Computed values

Co2MnGa (No. 123), initial space group P4/mmm, form 2 by DFT-r2SCAN -> electronic density of states near the Fermi level (within about 0.2 eV) 0.776 states/eV per atom, mean magnitude of the group velocity on the Fermi surface 2.377 10⁵ m/s, spin polarization around the Fermi energy -6.88 %, G_Hill 92.54 GPa, polycrystalline Young's modulus (Hill) 236.8 GPa, elastic stiffness constant C11 336.2 GPa
PbTiAs2O8 (No. 12), (010)-plane biaxial strain: +1.5% by DFT-PBEsol -> ΔE vs. the undeformed cell 1.425 meV per atom, ⟨σ_∥⟩ (tension positive) 1.374 GPa
MgZnSSe (No. 186) by Hartree-Fock -> median optical transition energy E_med 14.03 eV
Al2TeS4 (C2/m) by r²SCAN+D3(BJ) -> B_0 22 GPa
PbNiC2O6 (No. 166), under 2.5 GPa by DFT-HSE06 -> lattice parameter a 4.925 Å, lattice parameter c 16.21 Å, density ρ 5.646 g/cm³, ⟨d_NN⟩ 1.510 Å, minimum first-shell coordination distance d_min of C 1.278 Å, longest C bond length in the first coordination shell 1.278 Å
NbTe4 (No. 124) by DFT-r2SCAN -> ΔE_f -0.36 eV/atom
RhTi4Al5 (No. 123) by BEEF-vdW -> electronic density of states near the Fermi level (within about 0.2 eV) 0.841 states/eV per atom, G_Hill 72.06 GPa, polycrystalline Young's modulus (Hill) 180.9 GPa, elastic stiffness constant C11 222.7 GPa, elastic stiffness constant C12 55.53 GPa, elastic stiffness constant C13 98.70 GPa
TaW3S7Te (No. 156) by SCAN+rVV10 -> electronic density of states near the Fermi level (within about 0.4 eV) 0.218 states/eV per atom
Ag2CaCl4 (C2/m), on the lattice of Ag2CaBr4 by GFN1-xTB (tight binding) -> B_0 9 GPa
C2Cl4N3P (No. 63), under 0.5 GPa by SevenNet-l3i5+D3(BJ) (machine-learned potential) -> V/N 19.0 Å³/atom
SrAg2Pt (No. 63) by DFT-PBEsol -> electronic density of states near the Fermi level (within about 0.2 eV) 0.340 states/eV per atom, G_Hill 25.43 GPa, polycrystalline Young's modulus (Hill) 68.21 GPa, Poisson's ratio ν_H in the Hill approximation 0.341, longitudinal acoustic velocity (polycrystalline average) 3.301 km/s, shear sound speed (polycrystalline) 1.621 km/s
In4Te2SeS (R3m), +2.25% biaxial strain in the (0001) plane by r²SCAN+D4 -> ΔE vs. the undeformed cell 6.820 meV per atom, ⟨σ_∥⟩ (tension positive) 1.462 GPa
Zn7HgSe7Te (P3m1), +2% uniaxial strain along [0001], other dimensions held by MVS -> computed bandgap energy 1.35 eV
Cu2Sb-type MnAlGe (No. 129), +1% [100] uniaxial strain by rev-vdW-DF2+SOC -> electronic density of states near the Fermi level (within about 0.2 eV) 0.564 states/eV per atom, maximum local spin moment 1.738 Bohr magnetons, largest magnitude of the atomic orbital moment μ_L 0.021 Bohr magnetons; vs experiment: unstrained MnAlGe (Cu2Sb type, P4/nmm): ordered moment = 1.7 μB (for Mn, M(I) site)
C16H28CuN2O2 (No. 15) by HSE06+D3(BJ) -> magnetic moment per atom 0.02 μB per atom
ZrMo2Se8 (No. 164) by rev-vdW-DF2 -> V/N 28.9 Å³/atom
C14H8N2Se3 (No. 29) by r²SCAN+D3(BJ) (remark: doubtful: the cell isn't fully relaxed) -> V/N 12.0 Å³/atom; vs experiment: volume = 12.67 Å³/atom (296 K, diffraction)
Ir5CuAl4 (P4/mmm), -0.5% biaxial strain in the (001) plane by rMS-RPBEl -> electronic density of states near the Fermi level (within about 0.2 eV) 0.285 states/eV per atom
RbK2Cu3P2 (No. 166) by DFT-HSE06 -> computed bandgap energy 2.07 eV
CsHg (No. 221) by HISS+SOC -> V/N 48.1 Å³/atom
MgSnS3 (C2/c) by DFT-HSE06 -> computed bandgap energy 2.10 eV
VPt (No. 221) by GAM -> ΔE_f -0.19 eV/atom
Ba3AsClBr2 (No. 123) by DFT-PBEsol -> V/N 38.7 Å³/atom
Mo7Al (No. 225) by DFT-PBEsol -> V/N 15.4 Å³/atom